First-principles data

| Crystal | Symmetry | Method | Remark | E_f [eV atom⁻¹] | observed |
|---|---|---|---|---|---|
| C₄H₉Cl₂F₃O₃PSeSb | P2₁/c | rVV10 | - | -0.63 | - |
| SnMoV₂ | Ama2 | DFT-LDA | doubtful: it includes the strain energy of another functional's geometry | -0.12 | - |
| ordered Mg₁.₅Zn₀.₅InPN₄ | P1 | hybrid DFT (HSE06) | doubtful | -0.64 | - |
| Ge2SiC2 | C2/m | DFT (r2SCAN) | - | 0.68 | - |
| Sn₂NbTiS₈ | P2/m | DFT-LDA | doubtful: it includes the strain energy of another functional's geometry | -0.93 | - |
| C₆H₁₈N₈O₆Te₂ | P1̄ | OFR2 | doubtful: it includes the strain energy of another functional's geometry | -0.44 | - |
| ordered Sn₀.₅Ge₀.₅S₀.₂₅Se₀.₇₅ | I4/mmm | DFT (r2SCAN) | - | -0.23 | - |
| ZnRhSr₂ | P2₁/m | DFT (PBEsol) | - | -0.27 | - |
| Sn₂MgPbS₄ | Cmmm | r2SCAN+rVV10 | doubtful: it includes the strain energy of another functional's geometry | -0.81 | - |
| Sc₂SbSe | R3̄m | DFT (PBEsol) | - | -1.33 | - |
| Sn₂PdCa | Cmcm | hybrid DFT (HSE06) | - | -0.69 | - |
| MnFeCo2Pt4 | Pmm2 | SevenNet-0 (machine-learned potential) | - | -0.15 | - |
| Sr2BaAsPO8 | R3m | DFT (PBEsol) | - | -2.61 | - |
| Pt₂Si | Fm3̄m | optB86b-vdW | - | -0.65 | Pt2Si (I4/mmm): formation enthalpy = -213.4 kJ/mol |
| LuSiO | R3̄m | MACE-MPA-0 (machine-learned potential) | - | -2.31 | - |
| In₃PBi₂ | P4/mmm | OFR2 | doubtful: it includes the strain energy of another functional's geometry | 0.13 | - |
| SnSiSe | P4/nmm | DFT (PBEsol) | - | -0.01 | - |
| Pb₂Se₃ | R3̄m | rVV10 | - | -0.29 | - |
| MnHfC | P6̄2m | TM | - | -0.48 | - |
| Nb₂Ca₂O₇ | C2/m | MACE-MPA-0 (machine-learned potential) | - | -3.03 | Nb2Ca2O7 (P21): formation enthalpy = -3.153 eV/atom (298.15 K) |
| CsBrF₂ | P6₃/mmc | r2SCAN+D3(BJ) | doubtful: it includes the strain energy of another functional's geometry | -1.95 | - |
| In₃Ti₂ | Fdd2 | mBEEF | doubtful: it includes the strain energy of another functional's geometry | -0.15 | - |
| GaIn₅P₃As₃ | Cm | WC | doubtful: it includes the strain energy of another functional's geometry | -0.22 | - |
| BiCu₄Ca₂Ba₂Sb₃ | Cm | PET-MAD-S 1.6 (machine-learned potential) | - | -0.78 | - |